| crystal | space group | case | theory | mean atomic volume [Å^3/atom] | expt. |
|---|---|---|---|---|---|
| Al$_2$FeLa$_3$O$_9$ | P4/mmm, no. 123 | -1% uniaxial strain along [001] | DFT (PBEsol) | 10.9 | - |
| Ge$_2$Ga$_2$Te$_5$ | P-3m1, no. 164 | - | rev-vdW-DF2 | 27.1 | - |
| beta′-RuTa | - | - | DFT (PBEsol) | 15.5 | volume = 15.79 Å³/atom (diffraction) |
| TiSc$_3$N$_4$ | Pm-3m, no. 221 | +1.5% biaxial strain in the (110) plane | DFT (PBE) | 11.2 | - |
| PtHfSe$_4$ | P2/m, no. 10 | -1.6% biaxial strain in the (100) plane | PBE+D3(BJ) | 22.0 | - |
| NiPtGeSi | P2$_1$/m, no. 11 | +1.5% uniaxial strain along [010] | AM05 | 14.1 | - |
| Re$_2$Gd$_2$O$_7$Br$_2$ | C2/m, no. 12 | - | PBE+U | 14.6 | - |
| Ni3Pd | R-3m | - | r2SCAN+rVV10 | 11.8 | - |
| Ge2SeTe | R-3m | - | PET-OMAD-S (machine-learned potential) | 23.6 | - |
| Ga$_6$P$_5$As | R3, no. 146 | - | DFT (PBE) | 21.3 | - |
| NiCo$_3$Si$_8$ | C2/m, no. 12 | +1% uniaxial strain along [010] | DFT (PBEsol) | 12.6 | - |
| Ni3Zn3Sn2 | Pmm2 | - | vdW-DF-cx | 14.6 | - |
| CsNa2Ni2F7 | I4/mmm | - | PBE+U | 14.2 | - |
| ZnMgPI | P3m1, no. 156 | at 2 GPa | PET-OMAD-S (machine-learned potential) | 26.1 | - |
| Zn$_4$MgO$_5$ | R3m, no. 160 | at 5 GPa | DFT (PBE) | 12.0 | - |
| LiGa$_3$ | Pm-3m, no. 221 | - | PET-OMat-S (machine-learned potential) | 16.9 | - |
| Nb$_2$TiHf$_3$N$_6$ | C2/m, no. 12 | +3% uniaxial strain along [001] | PET-OMat-S (machine-learned potential) | 11.3 | - |
| 14H-SiC | P3m1 | - | EDIP (force field) | 10.4 | volume = 10.35 Å³/atom (diffraction) |
| Ba2ZrSnO6 | P4/mmm | -0.5% uniaxial strain along [100] | WC | 14.5 | - |
| HfZr2TiN4 | C2/m | - | DFT (PBEsol) | 11.1 | - |
| cubic perovskite PbSnO3 | Pm-3m | - | CHGNet 0.3.0 (machine-learned potential) | 14.1 | PbSnO3 (Fd-3m): volume = 15.39 Å³/atom (diffraction) |
| Mg$_2$BaP$_2$ | P-3m1, no. 164 | +1.2% biaxial strain in the (10-10) plane | MACE-MPA-0+D3(BJ) (machine-learned potential) | 24.5 | - |
| CsCu2I3 | Cmcm | +1.5% biaxial strain in the (010) plane | DFT (r2SCAN) | 36.9 | unstrained CsCu2I3 (Cmcm): volume = 34.94 Å³/atom (diffraction) |
| SnZnO2 | P4mm | - | vdW-DF-C09 | 15.7 | - |
| Hg4SSeTe2 | Pmm2 | - | DFT (PBE) | 26.0 | - |
| MoTiC$_2$ | Pmm2, no. 25 | - | SevenNet-l3i5 (machine-learned potential) | 10.3 | - |
| Al5InAs3P3 | P1 | +1.2% uniaxial strain along [100] | SevenNet-0+D3(BJ) (machine-learned potential) | 22.3 | - |
| NbLaSn$_2$O$_6$ | C2/m, no. 12 | - | MACE-MPA-0 (machine-learned potential) | 16.1 | - |
| Al$_2$GaCaAs | P3m1, no. 156 | -2% uniaxial strain along [0001] | DFT (PBE) | 22.2 | - |
| ScGe$_2$SbSe$_5$ | P3m1, no. 156 | - | DFT-LDA | 22.7 | - |
| SbTe$_2$I | Pmma, no. 51 | - | DFT (PBEsol) | 34.9 | - |
| Zn$_2$HgSeTe$_2$ | P3m1, no. 156 | - | Stillinger-Weber (force field) | 27.9 | - |